formula; symmetry; case; method; DFT-RPBE band gap energy E_g [eV]; experimental value
HfNiGe; Pnma; compare: structure; RPBE; 0.00; -
ZrOsP; P-62m; compare: mixture; RPBE; 0.00; band gap 0 eV (a metal, no gap)
C15 ScIr₂; -; compare: structure; RPBE; 0.00; band gap 0 eV (a metal, no gap)
Pa₂Ru₂Sn; P4/mbm; compare: mixture; RPBE; 0.00; -